1. ordered In1.5Al0.5BN3 (Amm2): rev-vdW-DF2 density 4.877 g/cm³, mean distance to the nearest neighbour 1.714 Å, lattice constant a 6.295 Å, lattice constant b 2.992 Å, lattice constant c 17.25 Å, mean distance from the In site to its 3 nearest neighbours 2.031 Å
2. aluminium chloride, ultrathin sheet, +2% biaxial strain in its plane: PBEsol calculated smallest direct gap 5.582 eV
3. rock-salt BaTe (Fm-3m): GW (G₀W₀@PBE) calculated band gap 2.71 eV
4. Hf2GeNbO8 (Pmm2): PBE (remark: doubtful: it includes the strain energy of another functional's geometry) formation energy -2.67 eV per atom
5. wurtzite ZnTe (P63mc): PBE volume 29.6 Å³ per atom; vs lab value: volume = 27.59 Å³/atom (diffraction)
6. Sr2NbSnO6 (P4/mmm): MACE-MPA-0 (machine-learned potential) shear modulus (Hill average) 72.07 GPa, Young's modulus (Hill average) 182.9 GPa, elastic constant C11 227.8 GPa, elastic constant C12 106.4 GPa, elastic constant C13 65.18 GPa, elastic constant C33 259.9 GPa
7. NiAs-type SnCu, -0.5% uniaxial strain along [0001]: r²SCAN mean transverse strain 0.113 %
8. ordered W0.5Mo0.5S2 (Pm), +2.25% biaxial strain in the (001) plane: LDA calculated band gap 0.56 eV; vs lab value: unstrained W0.5Mo0.5S2 (alloy, P63/mmc): band gap = 1.4 eV (photoluminescence at ambient conditions)
9. ScGa2In3N6 (C2/m), +3% uniaxial strain along [001]: PBEsol volume 11.5 Å³ per atom
10. YGaN2 (Pmc21), on the lattice of InGaN2: PBEsol calculated smallest direct gap 2.110 eV
11. Fe6PtNi (P4/mmm), -1.5% uniaxial strain along [100]: WC magnetic moment 2.09 μB per atom
12. Sc2InAlN4 (P4/mmm): vdW-DF-cx volume 11.2 Å³ per atom
13. YPd3 (Pm-3m), on the lattice of YAl3: PET-OMat-S (machine-learned potential) bulk modulus 75 GPa
14. Hf2Ti2C3N (R-3m), -3% uniaxial strain along [0001]: PBE density of states within about 0.2 eV of the Fermi level 0.152 states/eV per atom, energy relative to the unstrained cell 14.30 meV/atom, uniaxial stress, positive in tension -13.43 GPa
15. MgCdHg3ZnTe6 (P1), +3.6% uniaxial strain along [010], other dimensions held: r²SCAN (remark: doubtful) calculated band gap 0.41 eV
16. Lu2CuGa8 (P4/mmm): BLYP volume 19.8 Å³ per atom
17. CaCdZn (Ima2): PBE volume 24.1 Å³ per atom
18. hcp magnesium (P63/mmc), +2% biaxial strain in the (0001) plane, other dimensions held: PBEsol lowest optical phonon at the zone centre (negative if imaginary) 129.4 cm⁻¹
19. Mn3Ta2O8 (C2/c): r²SCAN magnetic moment 0.00 μB per atom
20. germanium nitride (I-43d): PBEsol (remark: doubtful: it includes the strain energy of another functional's geometry) energy relative to the P63/m structure 48.42 meV/atom
21. MoTaS3Se (P3m1): PBEsol density of states within about 0.2 eV of the Fermi level 0.405 states/eV per atom
22. 51R-silicon carbide, +1.5% uniaxial strain along [0001], other dimensions held: r²SCAN calculated smallest direct gap 3.503 eV; vs lab value: unstrained SiC (3C, F-43m): smallest direct gap = 6.0 eV (298 K)
23. Ti3Mo3Co7 (R3m): r2SCAN+rVV10 calculated band gap 0.00 eV
24. Cu3PS4 (Pmc21): PBE+D3 density of states within about 0.4 eV of the Fermi level 0.466 states/eV per atom
25. Mn3Ir2Al3 (P-6m2), -2% uniaxial strain along [0001]: PBE mean transverse strain 0.243 %
26. HfVN2 (P-6m2): PBE density of states within about 0.2 eV of the Fermi level 0.459 states/eV per atom, mean Fermi velocity 3.179 10⁵ m/s
27. Sn3Ge4Te7 (C2/m), +3% biaxial strain in the (010) plane, other dimensions held: PBE energy relative to the unstrained cell 15.44 meV/atom, mean in-plane stress, positive in tension 2.471 GPa
28. silane (Cmcm): LDA volume 6.7 Å³ per atom
29. Y2ScGaN4 (R-3m), on the lattice of Y2ScInN4: PBEsol mean distance to the nearest neighbour 2.327 Å, mean distance from the Ga site to its 6 nearest neighbours 2.276 Å
30. MnFeNi2 (Pmmm), -1.2% biaxial strain in the (001) plane: MEAM (force field) energy relative to the unstrained cell 3.168 meV/atom, mean in-plane stress, positive in tension -3.688 GPa
31. ZrNb2V3N6 (P3m1), +1% uniaxial strain along [0001]: PBE mean transverse strain -0.210 %
32. ordered W0.5Mo0.5O3 (Cmcm), Cmcm order with 100% unlike pairs: PBEsol energy relative to the Pmm2 order 2.311 meV/atom